We ran RPA@PBEsol on Co3Ir (space group Immm) (remark: doubtful: it includes the strain energy of another functional's geometry) and found that its formation energy is 0.05 eV atom⁻¹.
We ran hybrid DFT (HSE06) on Ba2Sc2O5 (space group P4/mmm) (at 6 GPa) and found that its V/N is 14.9 Å^3/atom.
When AuIn5 (space group Cmmm) is calculated with SCAN+rVV10 (remark: doubtful: it includes the strain energy of another functional's geometry), the formation energy is -0.02 eV atom⁻¹.
When Ag3NbO4 (space group I-42m) is calculated with MS1, the formation energy is -1.17 eV atom⁻¹.
We ran DFT (r2SCAN) on TeO3 (space group R-3c) (-2.4% uniaxial strain along [0001]) and found that its V/N is 11.5 Å^3/atom. Experiment gives unstrained TeO3 (R-3c) a volume of 11.27 Å³/atom (diffraction).
When Mo2Ir3Co3 (space group Pm) is calculated with DFT (r2SCAN), the shortest Ir–X distance (X in the first shell) is 2.577 Å and the largest Ir–ligand distance in the first coordination shell is 2.773 Å.
When Sb4MnSe8 (space group R-3m) (+1.6% biaxial strain in the (0001) plane) is calculated with DFT (PBEsol), the net magnetization is 0.29 μB/atom.
When FeMnPtPd2Ni3 (space group Pm) (at 1.5 GPa) is calculated with hybrid DFT (HSE06) (remark: doubtful: the cell isn't fully relaxed), the net magnetization is 1.39 μB/atom.